- SbAuNiSn (space group P3m1): PET-OMat-S (machine-learned potential) elastic constant C44 33.77 GPa, Poisson's ratio (Hill average) 0.340, longitudinal speed of sound in a polycrystal 3.661 km/s, transverse speed of sound in a polycrystal 1.802 km/s, elastic Debye temperature 220.2 K
- Cu2ZnSnS3Se (space group C2): PBE0 (remark: doubtful: it includes the strain energy of another functional's geometry) energy relative to the P1 order with 50% unlike pairs 0.642 meV/atom
- In4SbAs3 (space group P-43m): PBEsol (remark: doubtful; without LO-TO splitting) top optical phonon 201 cm-1
- CdZnS2 (space group P3m1): GW (G0W0 from PBE) calculated smallest direct gap 2.246 eV
- Zr3SiO8 (space group P-43m), under uniaxial strain of +2.4% in the [110] direction: PET-OMat-S+D3(BJ) (machine-learned potential) volume 11 Å³/atom
- Zn5S3SeTe (space group Imm2), -1% biaxial strain in the (001) plane: r2SCAN mean electron mass 0.16 m_e
- In2Ga2SiO8 (space group C2/m): MACE-MPA-0 (machine-learned potential) bulk modulus 143 GPa
- RuPdZn2 (space group Pmm2), -0.5% biaxial strain in the (010) plane: LDA density of states within about 0.2 eV of the Fermi level 0.691 states/eV per atom, mean Fermi velocity 3.783 10⁵ m/s, energy relative to the unstrained cell 0.651 meV/atom, mean in-plane stress, positive in tension -1.470 GPa
- Co3NiSi4 (space group R3), +3% biaxial strain in the (0001) plane: r2SCAN density of states within about 0.2 eV of the Fermi level 0.393 states/eV per atom
- Cd6ZnSTe6 (space group Cm), biaxial ε_∥ = +1%, (100) plane: HSE06@PBE calculated band gap 1.4 eV
- HfSi4C5 (space group P3m1): GFN1-xTB (tight binding) (remark: doubtful) hole mass (harmonic mean over directions) 2.248 m_e
- TiGe (space group F-43m): RPBE volume 26 Å³/atom
- WTeO6 (space group Fm-3m): PBE energy relative to the P4mm structure -6.06 meV/atom
- MnGa2As3O12 (space group C2): PBE+U largest spin moment on one atom 3.860 μB
- lonsdaleite elemental silicon: modified Tersoff (force field) volume 20 Å³/atom; vs experiment: Si (Fd-3m): volume = 20.02 Å³/atom (diffraction)
- TiTaNb2Co8 (space group R3m): WC density of states within about 0.4 eV of the Fermi level 1.455 states/eV per atom
- Cd4Hg2STe5 (space group P3m1), under uniaxial strain of +2% in the [0001] direction: PBE mean transverse strain -0.551 %
- BiSb5Se6 (space group P3m1): MACE-MPA-0+D3(BJ) (machine-learned potential) volume 27 Å³/atom
- GaB3N2P2 (space group P-6m2): r2SCAN+rVV10 (remark: doubtful: it includes the strain energy of another functional's geometry) energy of formation 0.1 eV/atom
- AlBN2 (space group P-62m): rev-vdW-DF2 volume 11 Å³/atom
- BaSrHfZrO6 (space group P2/m), at 2 GPa: r2SCAN volume 14 Å³/atom
- Fe4SeTe3 (space group P4mm): LDA density of states within about 0.2 eV of the Fermi level 0.676 states/eV per atom, spin polarisation near the Fermi level 17.01 %, largest spin moment on one atom 2.303 μB
- Cd4SeTe3 (space group P3m1): Stillinger-Weber (force field) volume 32 Å³/atom
- La2TiRuO6 (space group P4/mmm), at 2 GPa: r2SCAN volume 12 Å³/atom
- ZrGeSi2O8 (space group P2/m): MACE-MPA-0+D3(BJ) (machine-learned potential) volume 9 Å³/atom
- RbBr2F (space group P4/mmm): PET-MAD-S 1.6 (machine-learned potential) elastic constant C44 0.39 GPa, Poisson's ratio (Hill average) 0.374
- TiNbMoAl (space group F-43m): PBEsol (remark: doubtful) density of states within about 0.2 eV of the Fermi level 0.369 states/eV per atom, mean Fermi velocity 2.121 10⁵ m/s
- CdMnO2 (space group R-3m), ε_biax = +2.25% in the (0001) plane, all other strains zero: revPBE (remark: not the ground state) largest spin moment on one atom 4.393 μB
- Bi2RuLaO6 (space group R3): MACE-MPA-0 (machine-learned potential) elastic constant C44 31.55 GPa, Poisson's ratio (Hill average) 0.411, longitudinal speed of sound in a polycrystal 3.727 km/s, transverse speed of sound in a polycrystal 1.446 km/s, elastic Debye temperature 196.3 K
- TiV2NbSi8 (space group Pmm2), biaxial ε_∥ = -2%, (001) plane: r2SCAN calculated band gap 0.0 eV
- VAsCl (space group Amm2), under uniaxial strain of -1.6% in the [001] direction: PBE+D3(BJ) volume 18 Å³/atom
- wurtzite indium mononitride (space group P63mc), biaxial ε_∥ = -4.5%, (10-10) plane: AM05 volume 15 Å³/atom; vs experiment: unstrained InN (P63mc): volume = 15.39 Å³/atom (diffraction)